First-principles data

According to PET-OMat-S (machine-learned potential), tetragonal ZrSi₆C₇ (space group #119) has a volume of 11.3 Å³ per atom. At the PBE level, anatase (titanium dioxide) (-3% (001) biaxial strain) shows a volume of 11.5 Å³ per atom. In experiments on unstrained TiO2 (I41/amd), the volume is 11.17 Å³/atom (diffraction).